With DFT-PBEsol, we obtain for Ga3NP2 (space group C222) (remark: without LO-TO splitting) a highest optical phonon frequency at Γ of 513 1/cm.
With DFT-PBEsol, we obtain for Sc2Ga (space group I4/mmm) a direction-averaged ρλ of 16.01 10⁻¹⁶ Ω m², a product of resistivity and electron mean free path in the ab plane of 12.90 10⁻¹⁶ Ω m², a ν (Hill average) of 0.239, a longitudinal acoustic velocity (polycrystalline average) of 5.552 km/s, a polycrystalline shear wave velocity of 3.251 km/s and a θD from the mean sound velocity of 394.5 K.
Calculations on MgZrZn (space group P4/nmm) with SOGGA11 yield a mean density of states in a window of roughly ±0.4 eV centred on EF of 0.594 states/eV per atom.
Calculations on W8AlC3 (space group P422) with DFT-HSE06 yield a theoretical band gap of 0.0 eV.
With DFT-PBEsol, we obtain for MnSiO3 (manganese metasilicate) (space group R-3) (+0.8% biaxial strain in the (0001) plane) a V/N of 9 A^3/atom. Experimentally, unstrained MnSiO3 (P-1) has a volume of 11.60 Å³/atom (diffraction).
With DFT-r2SCAN, we obtain for Y2TaNbO8 (space group C2) a ΔHf of -3.6 eV atom⁻¹.
Calculations on CdMgSSe (space group R3m) (+1.5% biaxial strain in the (0001) plane) with DFT-r2SCAN yield a strain energy of 3.392 meV/atom and an average in-plane stress (tensile positive) of 1.391 GPa.
Calculations on La2Ir3Ga (space group R-3m) with DFT-PBEsol yield a bulk elastic modulus of 160 GPa.
Calculations on In7Sb2 (space group P-31m) with HSE12s yield a V/N of 27 A^3/atom.
With HSE06+D3(BJ), we obtain for AlSiS3 (space group C2/m) a hole eff. mass (directional harmonic avg.) of 0.733 m₀, a Hill shear modulus of 21.35 GPa, a Hill-averaged Young's modulus of 52.54 GPa, a maximum phonon frequency at Γ (simulation cell) of 600.2 1/cm and a ν (Hill average) of 0.230.
With PET-MAD-S 1.6 (machine-learned potential), we obtain for SrZnPdGe2 (space group I-4m2) an elastic constant C44 of 37.85 GPa, a ν (Hill average) of 0.297, a longitudinal acoustic velocity (polycrystalline average) of 4.229 km/s, a polycrystalline shear wave velocity of 2.274 km/s and a θD from the mean sound velocity of 280.1 K.
With DFT-HSE06, we obtain for HfNbCAl (space group P63mc) a mean density of states in a window of roughly ±0.2 eV centred on EF of 0.249 states/eV per atom.